Computed values

Calculations on olivine Co2SiO4 with revPBE+D3 (remark: D3 may have made this false; in its own antiferromagnetic order) yield a net magnetization of 0.00 μ_B/atom. Measurements on Zn2Zr (Fd-3m) find a saturation moment per atom of 0.04 μB (0 K, sample A). Calculations on cubic Laves phase Zn2Zr with r2SCAN yield a net magnetization of 0.37 μ_B/atom. With AM05, we obtain for rock-salt NiO (remark: in its own antiferromagnetic order) a net magnetization of 0.00 μ_B/atom. With BEEF-vdW, we obtain for orthorhombic CrB a net magnetization of 0.00 μ_B/atom. Calculations on Ti3GeC2 MAX phase with LDA yield a net magnetization of 0.00 μ_B/atom. When FeSi (phase not stated) is measured, the saturation moment per atom is 0.1 μB (5 K, disordered alloy, per Fe atom, magnetisation measurements). Calculations on ε-FeSi in #198 with r2SCAN+D3 yield a net magnetization of 0.00 μ_B/atom. With PBE0, we obtain for Ga5Gd3O12 in #230 (remark: in its own antiferromagnetic order) a net magnetization of 0.00 μ_B/atom. Measurements on YbNaS2 (R-3m) find a saturation moment per atom of 0.4 μB (in a saturating field, in the basal plane, high-field magnetization). Calculations on YbNaS2 in #166 with BEEF-vdW (remark: in its own antiferromagnetic order) yield a net magnetization of 0.00 μ_B/atom. With revTPSS, we obtain for cubic Laves phase V2Zr a net magnetization of 0.00 μ_B/atom. With rev-vdW-DF2, we obtain for Fe2SrAs2 in #139 (remark: in its own antiferromagnetic order) a net magnetization of 0.00 μ_B/atom. Experimentally, FeSmO3 (Pnma) has a saturation moment per atom of 0.0082 μB (orthoferrite, in a saturating field, weak ferromagnetic moment of canted antiferromagnet). Calculations on orthoferrite FeSmO3 with r2SCAN+D3 (remark: in its own antiferromagnetic order; 4f moments left out) yield a net magnetization of 0.00 μ_B/atom. Calculations on elpasolite FeNaCs2Cl6 with revPBE (remark: in its own antiferromagnetic order) yield a net magnetization of 0.00 μ_B/atom. With LDA, we obtain for CuCd(SeO3)2 in P21/c (remark: in its own antiferromagnetic order) a net magnetization of 0.00 μ_B/atom. In the lab, PtFe3 (Pm-3m) shows a saturation moment per atom of 2.2 μB (Cu3Au (L1_2) type, ordered, extrapolated to 0 K, magnetization). With vdW-DF2, we obtain for L12-ordered PtFe3 a net magnetization of 2.13 μ_B/atom. With HSE06+D3, we obtain for Al20V2La in #227 a net magnetization of 0.00 μ_B/atom. With B3LYP, we obtain for V5Si3 in I4/mcm a net magnetization of 0.00 μ_B/atom.